Within GFN1-xTB (tight binding), zinc-blende InP (F-43m) is found to have an atomic volume of 27 A^3/atom. Measurements on it find a volume of 25.41 Å³/atom (diffraction).
LaYF<sub>6</sub> (P2/m) was studied in PW91, where its atomic volume equals 16 A^3/atom.
Within DFT-PBEsol, TiTa<sub>3</sub>Co<sub>8</sub> (P3m1) (-1.5% uniaxial strain along [0001]) is found to have an atomic volume of 12 A^3/atom.
Al<sub>6</sub>P<sub>5</sub>As (P-4m2) (at 1 GPa) was studied in PBE+D3(BJ), where its atomic volume equals 21 A^3/atom.
TiMoCoAl (Pmmm) (-3% biaxial strain in the (010) plane) was studied in WC, where its atomic volume equals 13 A^3/atom.
Within GFN1-xTB (tight binding), CuAu-type Ga<sub>0.5</sub>In<sub>0.5</sub>P (at 1.5 GPa) is found to have an atomic volume of 24 A^3/atom.
ordered Ba<sub>0.5</sub>Sr<sub>0.5</sub>H<sub>2</sub> (P4/mmm) was studied in PET-MAD-S 1.6 (machine-learned potential), where its atomic volume equals 19 A^3/atom.
zinc-blende AlP (F-43m) was studied in MS2, where its atomic volume equals 21 A^3/atom.
fcc Ca (Fm-3m) was studied in MEAM (force field), where its atomic volume equals 43 A^3/atom. Measurements on it find a volume of 43.63 Å³/atom (299 K, diffraction).
Within PET-OMat-S (machine-learned potential), SrHfCO (R3m) is found to have an atomic volume of 15 A^3/atom.
HfZrSn<sub>2</sub>O<sub>8</sub> (Pmmm) was studied in MACE-MPA-0 (machine-learned potential), where its atomic volume equals 13 A^3/atom.
Cu<sub>2</sub>Se (Pn-3m) was studied in PBEsol+D3(BJ), where its atomic volume equals 22 A^3/atom. Measurements on Cu2Se (F-43m) find a volume of 16.60 Å³/atom (diffraction).
Within DFT-PBEsol, NbNi<sub>2</sub>Ga (P4/mmm) is found to have an atomic volume of 13 A^3/atom.
Within GFN1-xTB (tight binding), SiGe (P3m1) is found to have an atomic volume of 23 A^3/atom.
Within PET-MAD-S 1.6 (machine-learned potential), Mg<sub>3</sub>Ti<sub>2</sub>O<sub>7</sub> (Cmc2<sub>1</sub>) (+1.2% biaxial strain in the (001) plane) is found to have an atomic volume of 10 A^3/atom.
c-BN was studied in DFT (LDA), where its atomic volume equals 6 A^3/atom. Experiment gives it a volume of 5.91 Å³/atom (diffraction).
HfTiVN3 (I4mm) (+1% biaxial strain in the (001) plane) was studied in MACE-MPA-0 (machine-learned potential), where its atomic volume equals 10 A^3/atom.
Within DFT-PBEsol, NbTiN<sub>2</sub> (P4/mmm) is found to have an atomic volume of 10 A^3/atom.
ordered Cd<sub>0.2</sub>Zn<sub>0.8</sub>S (R3m) was studied in SevenNet-0 (machine-learned potential), where its atomic volume equals 21 A^3/atom.
Within DFT-PBE, TiTaGe<sub>2</sub> (Pmm2) is found to have an atomic volume of 17 A^3/atom.
Within DFT-PBE, hexagonal GeO<sub>2</sub> (at 5 GPa) is found to have an atomic volume of 13 A^3/atom. Measurements on GeO2 (P3121) at ambient pressure find a volume of 13.54 Å³/atom (298 K, diffraction).
Within DFT-PBE, Mg<sub>6</sub>ZnS<sub>7</sub> (R-3m) (-0.75% uniaxial strain along [0001]) is found to have an atomic volume of 18 A^3/atom.
Within MACE-MPA-0 (machine-learned potential), Cd<sub>2</sub>AsCl (P3m1) (-1% uniaxial strain along [0001]) (remark: doubtful: it relaxed to a cell whose proportions differ from the given one's by over 8%) is found to have an atomic volume of 32 A^3/atom.
Within vdW-DF, Ge3C (P-4m2) is found to have an atomic volume of 19 A^3/atom.
InGa<sub>4</sub>AlSb<sub>6</sub> (P3m1) was studied in DFT-PBEsol, where its atomic volume equals 30 A^3/atom.
In<sub>5</sub>Sn (C2/m) (+0.75% biaxial strain in the (010) plane) was studied in DFT-PBE, where its atomic volume equals 28 A^3/atom.
ZrSn<sub>3</sub>S<sub>8</sub> (R-3m) (-1% uniaxial strain along [0001]) was studied in RPBE, where its atomic volume equals 25 A^3/atom.
Within DFT-PBE, FeAlO<sub>3</sub> (R-3) is found to have an atomic volume of 10 A^3/atom. In the lab, FeAlO3 (Pna21) shows a volume of 9.82 Å³/atom (30 K, diffraction).
Within SevenNet-0+D3(BJ) (machine-learned potential), HfZr3O8 (P-42m) is found to have an atomic volume of 11 A^3/atom.
In<sub>3</sub>As<sub>2</sub>Sb (Pm) was studied in DFT-PBE, where its atomic volume equals 32 A^3/atom.
Within rSCAN, TaAs (P-6m2) (+3% biaxial strain in the (0001) plane) is found to have an atomic volume of 18 A^3/atom.
Al2 Ga1 In1 P4 (Pm) (62% unlike-species pairs, Pm ordering) was studied in PET-OMat-S (machine-learned potential), where its atomic volume equals 22 A^3/atom.